hexagonal tantalum disilicide by LDA -> N(E) within ~0.2 eV of EF 0.341 states/eV per atom
hexagonal barium [P6_3/mmc] by PBE (remark: without LO-TO splitting) -> highest phonon wavenumber at q = 0 (without LO–TO splitting) 70 cm⁻¹
tetragonal Ga3As2Bi [I-4m2] by LDA (remark: without LO-TO splitting) -> highest phonon wavenumber at q = 0 (without LO–TO splitting) 247 cm⁻¹
trigonal ordered GaTe0.25Se0.25S0.5 [P3m1], +1.5% equibiaxial strain in (0001) by rVV10 (remark: doubtful: the gap is so narrow that the bands may be crossed or inverted) -> theoretical direct gap Eg,dir 0.143 eV
orthorhombic WTiO4 [Cmmm], ε_[010] = +2.4%, uniaxial by PBE -> volume 11.2 Å³/atom
B1 potassium fluoride by WC -> volume 18.8 Å³/atom; vs expt.: volume 19.11 Å³/atom (diffraction)
CuAu-ordered Al0.5Ga0.5N by PET-MAD-S 1.6+D3(BJ) (machine-learned potential) -> volume 10.8 Å³/atom
rhombohedral ordered ScIn0.5Ga0.5O3 [R3], -1.5% equibiaxial strain in (0001) by PBEsol (remark: doubtful) -> direction-averaged hole mass mh (harmonic mean) 1.957 m₀
MgZnO2 [Cm], -1% biaxial strain in the (010) plane by rigid-ion Morse (force field) -> volume 11.8 Å³/atom
ScGaO3 [P63/mmc], -2.4% biaxial strain in the (11-20) plane by r2SCAN -> volume 10.7 Å³/atom
monoclinic ordered Hf0.5Ti0.5O2 [P2_1] by PBEsol (remark: doubtful) -> direction-averaged hole mass mh (harmonic mean) 2.738 m₀
orthorhombic ordered PbHf0.5Ti0.5O3 [Amm2] by HSE06 -> theoretical direct gap Eg,dir 3.843 eV
monoclinic Sc2SnSiO7 [Cm] by PBE -> heat of formation -2.77 eV/atom
MoSe2, sheet by PBEsol -> average in-plane Young's modulus of the sheet 113.8 N/m
PbGe5Si10 [P1] by PBEsol (remark: doubtful: the gap is so narrow that the bands may be inverted) -> CBM effective mass 0.33 m₀
rhombohedral strontium disilicide [R-3m] by MACE-MPA-0 (machine-learned potential) -> softest optical mode frequency at q = 0 (negative if unstable) 128.7 cm⁻¹